First-principles data

At the HSE06 level, the (11-20) surface of In2AuCoSb2 (R-3m) (8.9 Å film) shows a work function φ of 4.52 eV.
According to AM05, a Br dopant on a Te site (6-fold site) in hexagonal Nb3Te4 (P6_3/m, #176) (1 of 16 replaced) has an average DOS within approximately ±0.4 eV of the Fermi level of 0.445 states/eV per atom.
At the PBEsol level, tetragonal Na2CdSiSe4(100) surface (I-4, #82) (thickness t = 6.7 Å) shows an E_surf of 0.30 J/m^2.
According to r²SCAN, a (100) film of Ta3Mo (about 9 Å thick ({110} on the underlying cubic axes), with W for the outermost Mo) has an average DOS within approximately ±0.2 eV of the Fermi level of 0.975 states/eV per atom.
According to PET-OMat-S (machine-learned potential), orthorhombic TlNiO3 (Pnma, #62) has a mean atomic volume of 11.3 A^3/atom. Experiment gives TlNiO3 (P21/c) a volume of 10.66 Å³/atom (diffraction).
At the SCAN+rVV10 level, Nb3Mo4 (R-3) shows an average DOS within approximately ±0.4 eV of the Fermi level of 0.589 states/eV per atom.
According to r²SCAN, trigonal Pb3Se2Te(11-20) surface (P-3m1, #164) (thickness t = 8.8 Å) has an E_surf of 0.29 J/m^2.
According to SevenNet-0+D3(BJ) (machine-learned potential), triclinic ordered K1.5Rb0.5Al2As2O (P1, #1) has a G_VRH of 14.47 GPa, an E_VRH of 37.28 GPa, a max. Γ phonon freq. (computed cell) of 660.4 cm⁻¹, a ΔH_mix relative to Rb2Al2As2O (C2/m) and K2Al2As2O (C2/m) of 1.326 meV per atom, a Hill-averaged Poisson ratio of 0.288 and an isotropic aggregate VP of 3.821 km s⁻¹.
At the r2SCAN+SOC level, Zr3GeN2 (P63/mmc) shows an average DOS within approximately ±0.4 eV of the Fermi level of 0.330 states/eV per atom.
According to PBEsol, a neutral Au-on-Mg antisite in Mg4AuCu (I422) (48-atom cell) has an average DOS within approximately ±0.4 eV of the Fermi level of 0.360 states/eV per atom.
At the PBEsol level, a neutral vanadium-on-W antisite in tetragonal VNbW2O10 (P4mm, #99) (28-site supercell) (remark: doubtful: the moment doesn't fit the electron count, so bands are partly filled on this k-mesh) shows an average DOS within approximately ±0.4 eV of the Fermi level of 0.210 states/eV per atom, a spin polarization around the Fermi energy of -1.19 %, a net spin magnetic moment per cell of 1.58 μB and a largest atomic spin magnetic moment of 0.544 μB.
According to PBEsol, the (100) surface of Rh4Zn3Sb (I4/mmm) (8.6 Å film) has an E_surf of 1.65 J/m^2.
According to PET-OMat-S (machine-learned potential), tetragonal Mg2Ag2In (P4/mbm, #127) (remark: without LO-TO splitting) has a maximum zone-center phonon frequency (no LO-TO splitting) of 241 cm⁻¹.
According to r²SCAN, a W dopant on a Zr site in cubic Sr2ZrAlO6 (Fm-3m, #225) (1 of 4 replaced) (remark: doubtful) has a substitutional energy of -1.23 eV.
At the r²SCAN level, tetragonal MgTi2Mo(110) surface (P4/mmm, #123) (thickness t = 6.8 Å) shows an average DOS within approximately ±0.2 eV of the Fermi level of 1.335 states/eV per atom.
According to PBEsol, monoclinic Ba2ZnSn(010) surface (P2_1/m, #11) (thickness t = 14.4 Å) has a work function φ of 2.62 eV.
According to PBEsol, a (001) film of KHgSe (about 7 Å thick (on the ordered crystal's own axes), with Tl for the outermost K) has a CBM depth below vacuum of 3.88 eV.
At the r²SCAN level, a Ca dopant on a Ga site in tetragonal Ga2S2Te (I4_1md, #109) (4.17% Ca-doped) shows a unit cell dimension a of 7.195 Å, a c-axis lattice parameter of 10.26 Å, an average nearest-neighbor distance at the 4-coordinate dopant site of 2.783 Å and a relative change in volume per atom of 1.845 %.
At the TM level, rhombohedral CaZnSbH(11-20) surface (R-3m, #166) (thickness t = 4.3 Å) shows a VBM depth below vacuum of 4.81 eV.
According to r2SCAN+SOC, orthorhombic AuCu5(100) surface (Cmmm, #65) (thickness t = 3.7 Å) (remark: doubtful) has a work function φ of 4.80 eV.
At the HSE06 level, fcc NpH2 (remark: not the ground state) shows a computed E_gap of 0.00 eV.
According to LDA, neutral N at an interstitial site in tetragonal CaAg2Ga2 (P4/nmm, #129) (relative to the pure elements, supercell of 30 atoms) (remark: doubtful: it includes the strain energy of another functional's geometry) has an energy of formation of -0.05 eV.
According to optPBE-vdW, the neutral Yb vacancy in tetragonal YbBi2O4Cl (P4/mmm, #123) (relative to the pure elements, supercell of 32 atoms) has an energy of formation of 11.46 eV.
According to HSE06, hexagonal TaIrAl (P-62m, #189) has an average DOS within approximately ±0.2 eV of the Fermi level of 0.289 states/eV per atom.
At the PBEsol level, the (10-10) surface of MgVN2 (R-3m) (4.2 Å film) shows an E_surf of 3.21 J/m^2.
At the LDA level, monoclinic ScBi2Se2S2Cl (Cm, #8) (remark: doubtful: it includes the strain energy of another functional's geometry) shows a ΔH_mix relative to ScBi2S4Cl (C2/m) and ScBi2Se4Cl (C2/m) of 4.935 meV per atom.
At the r²SCAN level, a P dopant on a S site (site 2 of 3) in monoclinic ordered Cd0.6Zn0.4S (C2, #5) (6.67% P-doped) shows a unit cell dimension a of 12.62 Å, a b-axis lattice constant of 5.661 Å, a c-axis lattice parameter of 8.939 Å, an average nearest-neighbor distance at the 4-coordinate dopant site of 2.411 Å and a relative change in volume per atom of 0.115 %.
At the r²SCAN level, B substituting for C (site 1 of 3) in Ag2CO3 (P-6) (1 in 6) (remark: doubtful: the moment doesn't fit the electron count, so bands are partly filled on this k-mesh) shows a net spin magnetic moment per cell of 0.778 μB and a largest atomic spin magnetic moment of 0.056 μB.
According to HSE06, PdFeCu3Ni2 (P1) has a magnetic moment of 0.73 μB/atom.
According to MS-PBEl, a neutral Ta-on-W antisite (14-fold site) in monoclinic HfTa5W6 (C2/m, #12) (relative to the pure elements, supercell of 24 atoms) (remark: doubtful: it includes the strain energy of another functional's geometry) has an energy of formation of 0.18 eV.
At the HSE06 level, orthorhombic GeTiO4 (Pmmm, #47) shows a heat of formation of -2.48 eV per atom.
According to PBEsol, monoclinic Ge5Si (P2_1/m, #11) (remark: without LO-TO splitting) has a maximum zone-center phonon frequency (no LO-TO splitting) of 387 cm⁻¹.